[LDA (VWN)] Sn3SiO8 in C2/m: harmonic average of the effective mass of holes over crystal directions = 1.456 mₑ
[DFT-PBEsol] PtTiRb4Br12 in P-3m1, +1.6% (0001) biaxial strain (remark: doubtful): harmonic average of the effective mass of holes over crystal directions = 1.347 mₑ
[DFT (LDA)] Mg5CdTe6 in C2, uniaxial [010] strain of +2%: harmonic average of the effective mass of holes over crystal directions = 0.421 mₑ, strain energy = 1.973 meV atom⁻¹, σ_uniaxial (tensile > 0) = 1.212 GPa
[DFT-PBEsol] fluorite HfO2: harmonic average of the effective mass of holes over crystal directions = 0.707 mₑ
[SCAN] MoWS4 in P-6m2: harmonic average of the effective mass of holes over crystal directions = 0.717 mₑ
[PBE+D3(BJ)] WSeTe in P-6m2, +1% (0001) biaxial strain (remark: doubtful): harmonic average of the effective mass of holes over crystal directions = 0.573 mₑ
[DFT-PBE] BaSr2MgGe2O8 in P-3m1, -1.5% biaxial strain in the (0001) plane (remark: doubtful): harmonic average of the effective mass of holes over crystal directions = 1.635 mₑ
[DFT-PBE] Cd2As3I in C2/c, (001) biaxial strain, ε_∥ = +4.5%, ε_⊥ = 0: harmonic average of the effective mass of holes over crystal directions = 0.483 mₑ
[DFT-PBEsol] GeSn2N4 in Pm (remark: doubtful): harmonic average of the effective mass of holes over crystal directions = 1.925 mₑ
[optB88-vdW] Al5AgS8 in F-43m, pressure: 12 GPa: harmonic average of the effective mass of holes over crystal directions = 0.923 mₑ
[DFT (LDA)] half-Heusler ZrCoSb in F-43m: harmonic average of the effective mass of holes over crystal directions = 1.196 mₑ
[DFT (LDA)] high quartz (SiO2) (remark: doubtful): harmonic average of the effective mass of holes over crystal directions = 2.843 mₑ
[PBE+D3] Ga3AlO6 in R3, +0.8% (10-10) biaxial strain (remark: doubtful): harmonic average of the effective mass of holes over crystal directions = 1.447 mₑ
[DFT-PBEsol] SnGeN2 in R3m: harmonic average of the effective mass of holes over crystal directions = 0.861 mₑ
[PBE+D3(BJ)] AlAsS2Se2 in P-4 (remark: doubtful: the differences between the cells may be largely numerical noise or rounding): harmonic average of the effective mass of holes over crystal directions = 0.663 mₑ
[DFT-PBEsol] Nb2MgBa3O9 in P-3m1, uniaxial [0001] strain of -2.4%: harmonic average of the effective mass of holes over crystal directions = 1.277 mₑ, strain energy = 6.249 meV atom⁻¹, σ_uniaxial (tensile > 0) = -6.090 GPa
[DFT-PBEsol] HfZr2TiO8 in P2, +0.75% shear strain between [010] and [001] (remark: doubtful): harmonic average of the effective mass of holes over crystal directions = 2.978 mₑ
[PBEsol+D3(BJ)] Se3Cl2 in P21/c, uniaxial [100] strain of +2.4% (remark: doubtful): harmonic average of the effective mass of holes over crystal directions = 1.188 mₑ
[DFT-PBEsol] CuAu-ordered GaInP2 in P-4m2: harmonic average of the effective mass of holes over crystal directions = 0.160 mₑ
[DFT-PBE] CuLi2TeS3I in Cm, -1% (010) biaxial strain (remark: doubtful): harmonic average of the effective mass of holes over crystal directions = 0.806 mₑ, average in-plane stress (tensile positive) = -0.685 GPa
[DFT-r2SCAN] In3Al5P8 in Cm: harmonic average of the effective mass of holes over crystal directions = 0.326 mₑ
[AM05] Ge3SiO8 in Cmmm: harmonic average of the effective mass of holes over crystal directions = 1.341 mₑ
[RPBE] Ag3FBr2 in P-3m1: harmonic average of the effective mass of holes over crystal directions = 0.862 mₑ, Hill shear modulus = 5.55 GPa, isotropic Young's modulus in the Voigt–Reuss–Hill (VRH) scheme = 15.75 GPa, elastic modulus C11 = 44.46 GPa, elastic modulus C12 = 32.93 GPa
[DFT (LDA)] GaRbSiO4 in P63, at the lattice parameters of RbAlSiO4 (remark: doubtful): harmonic average of the effective mass of holes over crystal directions = 2.569 mₑ
[DFT-PBE] FeLiS2O8 in C2/m: harmonic average of the effective mass of holes over crystal directions = 1.736 mₑ, maximum spin magnetic moment on a single atom = 4.015 μB; vs measured: FeLiS2O8 (P21/c): ordered moment 4.33 μB (for Fe, 1.85 K, neutron powder diffraction)
[RPBE] Ba2SrZr3O9 in Cmmm (remark: doubtful): harmonic average of the effective mass of holes over crystal directions = 1.298 mₑ
[DFT-r2SCAN] Sn3Si3N8 in P-6 (remark: doubtful): harmonic average of the effective mass of holes over crystal directions = 1.525 mₑ
[DFT-PBEsol] ZrGeO4 in P-4m2, pressure: 3 GPa (remark: doubtful): harmonic average of the effective mass of holes over crystal directions = 1.525 mₑ
[DFT-PBE] In2GaAlP4 in R3m: harmonic average of the effective mass of holes over crystal directions = 0.190 mₑ
[DFT-PBEsol] Sr2ZrTiO6 in I4/m, -1.5% uniaxial strain along [110] (remark: doubtful): harmonic average of the effective mass of holes over crystal directions = 2.127 mₑ
[rev-vdW-DF2] MoSeTe in P-6m2 (remark: doubtful): harmonic average of the effective mass of holes over crystal directions = 0.914 mₑ
[DFT-PBEsol] Rh2CdO4 in Fd-3m, at the lattice parameters of ZnRh2O4: harmonic average of the effective mass of holes over crystal directions = 2.206 mₑ